First-principles data

cubic perovskite CdCsF3 (No. 221), +2% biaxial strain in the (111) plane
functional: HSE06@PBE
calculated lowest direct bandgap: 6.124 eV

AlO6Sc2Y (No. 187)
functional: MACE-MPA-0+D3(BJ) (machine-learned potential)
ΔE_f: -3.41 eV per atom

B2 CuTi (No. 221), started as P4/mmm
functional: GGA-PBEsol
remark: doubtful
DOS within ~0.2 eV of E_F: 1.938 states/eV per atom

Cu2InAlS4 (I-4), on the lattice of Cu2InAlSe4
functional: BLYP+D3
calculated lowest direct bandgap: 0.315 eV

CaO6PbZr2 (No. 160)
functional: GGA-PBEsol
hole effective mass (harmonic mean over directions): 1.605 m_e

SnReS3Se (P3m1)
functional: PBE+D3(BJ)
ΔE_f: -0.22 eV per atom

Co2Si (No. 194), at 6 GPa
functional: GGA-PBEsol
volume per atom: 10.2 Å3/atom
observed: Co2Si (Pnma) at ambient pressure: volume = 10.89 Å³/atom (diffraction)

B8OsRh3 (No. 38), -1.6% biaxial strain in the (001) plane
functional: SevenNet-l3i5 (machine-learned potential)
volume per atom: 9.1 Å3/atom

SSe3Sn4 (No. 2)
functional: HSE
remark: doubtful: it includes the strain energy of another functional's geometry
E − E(Pm ordering): 7.404 meV atom⁻¹

InScN2 (P3m1)
functional: GGA-PBEsol
density: 5.274 g/cm3
mean nearest-neighbour distance: 2.110 Å
lattice constant a: 3.535 Å
lattice parameter c: 5.463 Å
Sc-site bond length averaged over the 4 nearest neighbours: 2.103 Å

AlGaIn2O6 (No. 146)
functional: PBE0@PBE
calculated lowest direct bandgap: 4.657 eV

ferroelectric orthorhombic HfO2, +2% biaxial strain in the (001) plane
functional: GGA-PBE
hole effective mass (harmonic mean over directions): 1.971 m_e
strain energy: 10.64 meV atom⁻¹
direction-averaged in-plane stress σ_ip (positive for tension): 7.345 GPa

Ru3Co3Ni (R3m), +3% uniaxial strain along [0001]
functional: GGA-PBEsol
average Poisson strain: -0.512 %

GeN2Zn (No. 160)
functional: GGA-PBE
lowest q = 0 optical phonon frequency ν_opt (minus sign if imaginary): 125.2 cm^-1

GaPb4 (No. 139)
functional: PET-MAD-S 1.6 (machine-learned potential)
elastic constant C44: 9.53 GPa

Ba2CdMnO4 (No. 123), +2.4% biaxial strain in the (001) plane, other dimensions held
functional: MACE-MPA-0 (machine-learned potential)
strain energy: 8.492 meV atom⁻¹
direction-averaged in-plane stress σ_ip (positive for tension): 2.825 GPa